AM05 predicts that MoAg (Cmmm) (+0.75% shear strain between [010] and [100]) has a N(E) within ~0.2 eV of EF of 0.676 states/eV per atom, an average electron speed at the Fermi level of 5.635 10⁵ m/s, a strain energy Es of 0.384 meV per atom and a stress in shear of 1.046 GPa.

DFT (PBE) gives CaMnIrP2 (I-4m2) a N(E) within ~0.2 eV of EF of 0.441 states/eV per atom.

DFT-LDA gives NbWS3Te (P3m1) ((0001) plane strained biaxially by +0.8%) a N(E) within ~0.2 eV of EF of 0.467 states/eV per atom.

DFT (PBEsol) gives Se (Pm-3m) ((001) plane strained biaxially by +2.4%) a N(E) within ~0.2 eV of EF of 0.506 states/eV per atom and a mean biaxial stress (tension positive) of 3.729 GPa.

DFT (PBEsol) predicts that LaYTi2O6 (Pm) (with the lattice vectors of LaYSc2O6) has a N(E) within ~0.2 eV of EF of 0.391 states/eV per atom, a spin polarization near EF of 96.49 % and a max. atomic spin moment ms of 0.793 Bohr magnetons.

PBE+D3(BJ) predicts that SnSSe (R3m) has a N(E) within ~0.2 eV of EF of 0.324 states/eV per atom and an average electron speed at the Fermi level of 5.607 10⁵ m/s.

DFT (PBE) gives PdCuSn8 (C222) a N(E) within ~0.2 eV of EF of 0.431 states/eV per atom.

DFT-LDA gives TiNbO4 (I-4m2) a N(E) within ~0.2 eV of EF of 0.688 states/eV per atom and a max. atomic spin moment ms of 0.000 Bohr magnetons.

DFT (PBE) gives ZnBiF6 (R-3) a N(E) within ~0.2 eV of EF of 0.270 states/eV per atom.

DFT (r2SCAN) gives KCrBr3 (Pm-3m) a N(E) within ~0.2 eV of EF of 0.152 states/eV per atom, a spin polarization near EF of 100 % and a max. atomic spin moment ms of 3.824 Bohr magnetons.

DFT-LDA gives Ba2BiNbO6 (P4/mmm) (at 1.5 gigapascals) a N(E) within ~0.2 eV of EF of 0.125 states/eV per atom.

DFT-LDA predicts that ZrTi3N4 (C2/m) has a N(E) within ~0.2 eV of EF of 0.391 states/eV per atom.

DFT (PBE) gives FeNiCl4 (Cmmm) a N(E) within ~0.2 eV of EF of 0.776 states/eV per atom, a spin polarization near EF of -53.29 % and a max. atomic spin moment ms of 3.409 Bohr magnetons.

DFT (PBEsol) predicts that rock-salt ScS (Fm-3m) ((001) plane strained biaxially by +2%) has a N(E) within ~0.2 eV of EF of 0.533 states/eV per atom, an average electron speed at the Fermi level of 7.149 10⁵ m/s, a strain energy Es of 10.82 meV per atom and a mean biaxial stress (tension positive) of 5.052 GPa.

revPBE gives TaNb (P4/nmm) ((001) plane strained biaxially by -3%) a N(E) within ~0.2 eV of EF of 1.401 states/eV per atom.

r²SCAN+D3(BJ) gives AgInO2 (P4/mmm) (remark: doubtful) a N(E) within ~0.2 eV of EF of 0.191 states/eV per atom.

DFT (PBEsol) gives GeSSe (P2/m) (remark: doubtful) a N(E) within ~0.2 eV of EF of 0.141 states/eV per atom.

DFT (PBEsol) predicts that CoMnCSe (Pmn2_1) has a N(E) within ~0.2 eV of EF of 0.469 states/eV per atom, a spin polarization near EF of 26.54 % and a max. atomic spin moment ms of 1.749 Bohr magnetons.

LDA (VWN) predicts that rock-salt CrN (Fm-3m) (remark: not the ground state) has a N(E) within ~0.2 eV of EF of 0.950 states/eV per atom, an average electron speed at the Fermi level of 3.066 10⁵ m/s, a spin polarization near EF of 29.90 % and a max. atomic spin moment ms of 1.405 Bohr magnetons. Experimentally, it has an ordered moment of 2.4 μB (for Cr, in the orthorhombic phase below the Néel point, by neutron diffraction).

DFT (r2SCAN) predicts that Hf2ZrAl (Pmm2) (+1.6% (010) biaxial strain, out-of-plane dimension fixed) has a N(E) within ~0.2 eV of EF of 0.792 states/eV per atom and an average electron speed at the Fermi level of 2.862 10⁵ m/s.

rev-vdW-DF2 predicts that B2 ScAl has a N(E) within ~0.2 eV of EF of 0.422 states/eV per atom, an average electron speed at the Fermi level of 4.449 10⁵ m/s, a G_Hill of 39.62 GPa, a Hill Young's modulus EH of 101.4 GPa, a stiffness matrix element C11 of 90.40 GPa and a stiffness matrix element C12 of 69.69 GPa.

PW91 predicts that CdIn2GeO6 (P-6m2) (at 15 gigapascals) has a N(E) within ~0.2 eV of EF of 0.084 states/eV per atom.

PBE+D3(BJ) predicts that TaMoS3Se (P3m1) (+2% (0001) biaxial strain, out-of-plane dimension fixed) has a N(E) within ~0.2 eV of EF of 0.422 states/eV per atom, a strain energy Es of 11.09 meV per atom and a mean biaxial stress (tension positive) of 4.778 GPa.

DFT-LDA predicts that tetragonal YC2 has a N(E) within ~0.2 eV of EF of 0.260 states/eV per atom and an average electron speed at the Fermi level of 9.460 10⁵ m/s.

DFT (r2SCAN) gives hcp Al (P63/mmc) a N(E) within ~0.2 eV of EF of 0.381 states/eV per atom, an average electron speed at the Fermi level of 15.28 10⁵ m/s, a G_Hill of 30.48 GPa, a Hill Young's modulus EH of 82.07 GPa, a stiffness matrix element C11 of 143.3 GPa and a stiffness matrix element C12 of 66.93 GPa. Measurements on Al (Fm-3m) find a shear modulus of 27 GPa (99.5% pure) and a Young's modulus of 70 GPa (bulk).

DFT (r2SCAN) predicts that WGe2 (I4/mmm) has a N(E) within ~0.2 eV of EF of 0.209 states/eV per atom and an average electron speed at the Fermi level of 4.773 10⁵ m/s.

LAK predicts that Ti3Mo2Cu5 (P3m1) has a N(E) within ~0.2 eV of EF of 0.909 states/eV per atom.

DFT (PBEsol) gives In2Ga2PSb3 (R3m) (with the lattice vectors of In2Ga2AsSb3) a N(E) within ~0.2 eV of EF of 0.094 states/eV per atom.

DFT (PBEsol) predicts that Hf3Ti2N5 (R-3m) has a N(E) within ~0.2 eV of EF of 0.379 states/eV per atom.

revPBE predicts that PdNi3GeSi (P3m1) has a N(E) within ~0.2 eV of EF of 0.551 states/eV per atom.

DFT (r2SCAN) predicts that Pt2Si3C3Sn2 (P3m1) ((11-20) plane strained biaxially by -2.4%) has a N(E) within ~0.2 eV of EF of 0.206 states/eV per atom.

DFT (PBE) predicts that HfTaTi2Si4 (Pmm2) has a N(E) within ~0.2 eV of EF of 0.576 states/eV per atom.